DFT results

Compound, Symmetry, System, Method, Volume [Å³ per atom], observed
tetragonal NaGeBO4, I-4, -, HSE, 11.5, -
rhombohedral BaCu2Ga, R-3m, -, r2SCAN+rVV10, 22.1, -
triclinic Hf7N8, P-1, -, r2SCAN+rVV10, 12.1, -
orthorhombic CoNi, Pmma, -, r²SCAN, 10.6, -
Ag2MgGeO4, Pc, -, HSE, 14.0, -
rhombohedral Zr5Pb2C3, R-3m, -, r²SCAN, 17.5, -
rhombohedral Zn7Ni8SnO16, R-3m, -, r2SCAN+U, 9.8, -
tetragonal Zn2SnGeP4, I-4, -, r²SCAN, 21.2, -
Sr21Co14O43, C2/m, -, r²SCAN, 13.4, -
tetragonal LiBe7Sn8As16, I-4, -, r2SCANh, 22.4, -
orthorhombic Ti3Rh5, Pbam, -, r²SCAN, 14.4, volume 14.24 Å³/atom (diffraction)
orthorhombic La3B2N4, Immm, NSP calculation, r²SCAN, 14.2, -
tetragonal CsNaS, P4/nmm, -, r2SCAN+rVV10, 29.5, volume 30.43 Å³/atom (diffraction)
zinc-blende aluminum phosphide, F-43m, -, HSE06+D3, 19.9, -
Sr4BiRuV6O22, P1, -, r²SCAN, 13.8, -
tetragonal Sr2Eu2In2N, I41/amd, -, r2SCAN+rVV10, 27.9, -
tetragonal barium copper sulfur fluoride (BaCuSF), P4/nmm, -, r²SCAN, 19.0, -
tetragonal silver zinc tin sulfide (Ag2ZnSnS4), I-42m, -, r2SCAN+rVV10, 22.6, -
orthorhombic CaIrZn3, Cmcm, -, r²SCAN, 17.4, -
rhombohedral boron subphosphide (B6P), R-3m, -, r2SCAN+rVV10, 8.7, -
monoclinic Ca2RuGe2, C2/m, -, r2SCANh, 21.6, -
orthorhombic La2Rh5B4, Fmmm, -, r²SCAN, 14.3, volume 14.17 Å³/atom (diffraction)
tetragonal Zn2SnSiAs4, I-4, -, r2SCAN+rVV10, 23.1, -
monoclinic USb2O6, C2/m, -, r2SCAN+rVV10, 14.7, volume 14.96 Å³/atom (diffraction)